Simulation summary

Within HSE, monoclinic In2GaAlSb4 (Pm) is found to have an average electron effective mass of 0.05 m₀. Within r²SCAN, orthorhombic Sr2CdO3 (Immm) is found to have a calculated energy gap of 2.4 eV. CdSiBr6 (R-3) was studied in SG4, where its formation energy equals -0.7 eV per atom. tetragonal Zr4PdAg3 (P4/mmm) was studied in HSE (remark: doubtful: it includes the strain energy of another functional's geometry), where its formation energy equals -0.1 eV per atom. hexagonal Hf5TiS6 (P-62m) (+2% biaxial strain parallel to (0001), zero out-of-plane strain) was studied in GGA-PBEsol (remark: without LO-TO splitting), where its highest phonon wavenumber at q = 0 (without LO–TO splitting) equals 346 cm-1. tetragonal Nb5W3 (P4/mmm) was studied in HSE12, where its cell volume per atom equals 17 Å3/atom. cubic Na2Rh (Fm-3m) (pressure: 2 GPa) was studied in r²SCAN (remark: doubtful: the run may have ended in a false, metastable or unconverged electronic or spin state), where its density of states within about 0.2 eV of the Fermi energy equals 1.586 states/eV per atom, its mean carrier speed at the Fermi energy equals 1.478 10⁵ m/s, its spin polarization near the Fermi level equals -70.44 % and its highest spin moment of any atom equals 0.645 μB. cubic SrCaRuH6 (F-43m) was studied in r2SCAN+D3(BJ), where its formation energy equals -0.7 eV per atom. Within GGA-PBEsol, Li2Ga2Se3S (C2) is found to have a cell volume per atom of 22 Å3/atom. trigonal Sn2Te3 (P-3m1) was studied in rVV10, where its formation energy equals -0.2 eV per atom. tetragonal LiRbNa2S2 (P4mm) was studied in MS2, where its calculated minimum direct energy gap equals 2.486 eV. Within DFT-LDA, hexagonal Hf4InAl (P-6m2) is found to have a density of states within about 0.2 eV of the Fermi energy of 0.954 states/eV per atom. Within GGA-PBEsol, Ba2GeSe4 (Ama2) is found to have a lowest optical-branch frequency at the BZ center (negative for an imaginary mode) of 29.72 cm-1, a mean clamped-ion dielectric constant of 6.285 and a polarization-averaged long-wavelength refractive index of 2.507. monoclinic SiO2 (P2_1/c) (-1.6% isotropic strain within the (001) plane) was studied in GGA-PBEsol (remark: without LO-TO splitting), where its highest phonon wavenumber at q = 0 (without LO–TO splitting) equals 1190 cm-1. Experiment gives unstrained SiO2 (rutile (stishovite), P42/mnm) a highest zone-centre phonon of 967 cm⁻¹ (Raman scattering). Within r²SCAN, NaCl-type CrC (-0.8% isotropic strain within the (110) plane) is found to have a mass per unit volume of 6.054 g/cm3, an avg. NN distance rNN of 2.053 Å, a minimum first-shell distance around Cr of 2.053 Å, a maximum first-shell Cr–neighbour separation r_max of 2.068 Å and an out-of-plane strain normal to (110) of 0.694 %. orthorhombic ZnZrTa (Cmme) was studied in HSE12, where its calculated energy gap equals 0.0 eV.